First-principles data

Task: estimate the r2SCAN+rVV10 result for Hf$_2$NbN$_3$ in Cmcm (remark: doubtful).
Answer: density of states within about 0.4 eV of the Fermi energy 0.356 states/eV per atom

Q: What does DFT (PBE) give for the (110) surface of ZrTiSi4 in F222 (8.6 Å film)?
A: The density of states within about 0.2 eV of the Fermi energy is 0.644 states/eV per atom.

Task: estimate the PET-OMat-S (machine-learned potential) result for Hf$_3$Ge$_4$Si$_2$ in C222.
Answer: B$_0$ 120 GPa

Q: What does DFT (r2SCAN) give for the (100) surface of θ-Al2Cu in I4/mcm (9.0 Å film) (remark: doubtful)?
A: The density of states within about 0.2 eV of the Fermi energy is 0.347 states/eV per atom.

Q: What does DFT (PBEsol) give for ordered Hf$_{0.5}$Zr$_{0.5}$C(10-10) surface in R-3m (3.8 Å slab)?
A: The ionization energy is 3.63 eV.

Q: What does DFT-LDA give for InAl$_4$GaN$_6$ in Pm (remark: doubtful: it includes the strain energy of another functional's geometry)?
A: The heat of formation is -1.21 eV/atom.

Q: What does DFT (PBEsol) give for TiSnS$_3$Se in Ima2?
A: The density of states within about 0.4 eV of the Fermi energy is 0.236 states/eV per atom.

Task: estimate the DFT-LDA result for TaWAs$_4$ in Cm.
Answer: density of states within about 0.4 eV of the Fermi energy 0.412 states/eV per atom

Q: What does HSE06@PBE give for SnS$_2$(110) surface in I-42d (9.7 Å slab)?
A: The conduction band minimum below the vacuum level is 4.60 eV.
Measurements on SnS2 (P-3m1) find an electron affinity of 4.16 eV (single crystal, 300 K, slight surface contamination, possible band bending, XPS and IPES).

Task: estimate the DFT-LDA result for the (11-20) surface of R8 Ge in R-3 (17.5 Å film, hydrogen-capped) (remark: doubtful).
Answer: density of states within about 0.2 eV of the Fermi energy 0.051 states/eV per atom

Q: What does DFT (PBEsol) give for Al$_2$B$_3$As$_3$P$_2$ in Cm?
A: The average nearest-neighbor distance for phosphorus atoms is 1.989 angstrom and the average nearest-neighbor distance for arsenic atoms is 2.102 angstrom.

Q: What does DFT (PBEsol) give for AgAuSn(100) surface in I4mm (7.3 Å slab)?
A: The mean nearest-neighbour distance is 2.786 angstrom, the film thickness (nucleus to nucleus) is 5.525 angstrom and the shortest nearest-neighbor distance is 2.746 angstrom.

Task: estimate the optB86b-vdW result for germanium substituting for antimony (next to 4 Ga) in ordered In$_{0.4}$Ga$_{0.6}$Sb in Imm2 (with 10% germanium).
Answer: calculated energy separation between the highest filled and lowest empty states 0.000 eV

Q: What does HSEsol give for marcasite-type RuTe$_2$?
A: The calculated direct gap E$_g$,dir is 1.726 eV.

Q: What does DFT (PBEsol) give for MgHgSeTe(11-20) surface in P3m1 (6.7 Å slab)?
A: The ionization energy is 5.68 eV.

Q: What does PET-OMat-S (machine-learned potential) give for W$_2$MoSi$_6$(100) surface in Fmmm (4.6 Å slab)?
A: The surface energy σ is 2.05 J m⁻².

Q: What does PET-MAD-S 1.6 (machine-learned potential) give for the (010) surface of HfZr2CN2 in Imm2 (4.6 Å film)?
A: The surface energy σ is 1.79 J m⁻².

Task: estimate the RPBE result for ordered Sn$_{0.5}$Ge$_{0.5}$O$_2$(100) surface in Cmmm (13.1 Å slab).
Answer: ionization energy 7.81 eV

Q: What does rVV10+SOC give for B1 PbSe?
A: The B$_0$ is 48 GPa.
When it is measured, the bulk modulus is 47.9 GPa (rock salt, 298 K, high-pressure neutron powder diffraction).

Task: estimate the HSE06@PBE result for tin substituting for germanium in ordered Ge$_{0.5}$Si$_{0.5}$O$_2$ in I4$_1$md (1 of 6 replaced).
Answer: calculated max. energy gap near E$_F$ 5.132 eV and calculated energy separation between the highest filled and lowest empty states 5.132 eV

Task: estimate the PET-OMat-S (machine-learned potential) result for MnFe2Pt3Ni6 in Pmm2.
Answer: Voigt–Reuss–Hill shear modulus 90.86 GPa, Hill-averaged Young's modulus 227.5 GPa and Voigt-Reuss-Hill Poisson ratio ν$_{VRH}$ 0.252

Task: estimate the MACE-MPA-0 (machine-learned potential) result for the (010) surface of Au3Ag in C2/m (8.6 Å film).
Answer: surface energy σ 0.88 J m⁻²

Q: What does PET-OMAD-S (machine-learned potential) give for carbon substituting for nitrogen in Ca$_4$In$_2$N in I4$_1$/amd (1 of 4 replaced)?
A: The energy of substitution is 3.56 eV.

Q: What does DFT (PBEsol) give for ScTaB$_2$(100) surface in Pmn2$_1$ (9.4 Å slab)?
A: The density of states within about 0.2 eV of the Fermi energy is 0.547 states/eV per atom.

Q: What does DFT (PBEsol) give for SiO2 in Pna21?
A: The heat of formation is -2.85 eV/atom.
When SiO2 (α-quartz, P3121) is measured, the formation enthalpy is -217 kcal/mol (298 K).

Q: What does DFT (PBEsol) give for Cu$_3$AlIn$_2$O$_6$(010) surface in C2/m (4.7 Å slab)?
A: The mean nearest-neighbour distance is 1.864 angstrom, the film thickness (nucleus to nucleus) is 3.026 angstrom and the shortest nearest-neighbor distance is 1.796 angstrom.

Q: What does SevenNet-l3i5+D3(BJ) (machine-learned potential) give for Sc$_8$AlGaN$_{10}$ in R-3m?
A: The Voigt–Reuss–Hill shear modulus is 119.1 GPa, the Hill-averaged Young's modulus is 300.6 GPa, the elastic modulus C$_{11}$ is 382.6 GPa, the elastic modulus C$_{12}$ is 139.7 GPa, the elastic modulus C$_{13}$ is 108.1 GPa and the elastic modulus C$_{33}$ is 417.5 GPa.

Task: estimate the DFT (PBEsol) result for the (11-20) face of brizziite (NaSbO$_3$) (10.7 Å slab).
Answer: calculated direct gap E$_g$,dir 2.094 eV
In experiments on bulk NaSbO3 (ilmenite, R-3), the band gap is 3.6 eV.

Q: What does r2SCAN+D3(BJ) give for InGaAlAs$_3$(010) surface in Imm2 (8.3 Å slab)?
A: The conduction band minimum below the vacuum level is 3.95 eV.

Task: estimate the DFT (PBEsol) result for the (110) surface of MnFe in P4/mmm (3.4 Å film) (remark: doubtful).
Answer: WF 4.77 eV

Q: What does MACE-MPA-0 (machine-learned potential) give for neutral germanium on the silicon site (site 2 of 4) in HfGeSi$_2$O$_8$ in Pmm2 (24-atom simulation cell, with respect to the elemental phases)?
A: The E$_f$ is 3.12 eV.

Q: What does DFT (PBEsol) give for a slab model of the (111) surface of Ag$_3$Zn (~9 Å thick, outermost Ag replaced by Sn) (remark: doubtful)?
A: The density of states within about 0.2 eV of the Fermi energy is 0.299 states/eV per atom.